HfTi$_{5}$N$_{5}$ (C2/m, monoclinic), (101) facet / r2SCAN meta-GGA / work function: 2.81 eV
beta-NiC$_{2}$O$_{4}$ / r2SCAN+U / bulk modulus: 69 GPa
Sc$_{3}$VO$_{6}$ (R$\bar{3}$, rhombohedral) / r2SCAN+DMFT at 600 K / share of one kind of magnetic ion in the states at the poorer edge of the gap by DMFT: 84 %
ScV$_{3}$O$_{9}$ (C2/c, monoclinic) / HSE06 hybrid DFT / calculated band gap: 4.11 eV
La$_{2}$NiCu$_{3}$ (Imm2, orthorhombic) / r2SCAN meta-GGA / shear modulus: 13 GPa / Young's modulus: 37 GPa
HgCr2O4 (Fd-3m) / r2SCAN+U / bulk modulus: 180 GPa
As16S17 (P2), (100) surface / r2SCAN+rVV10 / surface energy: 0.14 J/m²
C15 NaPt$_{2}$ / r2SCAN meta-GGA / energy of formation: -0.45 eV per atom
C$_{4}$H$_{2}$O$_{2}$SCl$_{2}$ (C2/c, monoclinic) / r2SCAN+D4 / volume: 15.0 Å³ per atom [experiment: volume 15.96 Å³/atom (296 K, diffraction)]
Ti$_{4}$TaRe (P4/mmm, tetragonal) / PBEsol+DMFT at 600 K with a fixed double counting / magnetic ions' share of the states at the poorer edge of the gap by DMFT, taken as 0 if there is no gap or a wide band sets it: 0.00 %
Sr5CaO6 (C2/m) / HSE06 hybrid DFT / calculated band gap: 4.84 eV
LuIn (P4/mmm, tetragonal) / r2SCAN meta-GGA / bulk modulus: 67 GPa
AgHg$_{2}$GaTe$_{4}$ (I$\bar{4}$2m, tetragonal), (101) facet / r2SCAN+rVV10 (remark: perhaps lowered by a distortion) / surface energy: 0.34 J/m²
L21 Co$_{2}$NbGa, (211) facet / r2SCAN meta-GGA / work function: 3.95 eV
cubic antiperovskite AuCa3N / the RPA on formation and cohesion (on r2SCAN's orbitals) / cohesive energy by the RPA: 3.27 eV per atom / formation energy by the RPA: -0.727 eV per atom
CaGe$_{2}$O$_{5}$ (P$\bar{1}$, triclinic) / AFQMC on cohesion (against r2SCAN) / correction by AFQMC to the cohesive energy: -0.01 eV per atom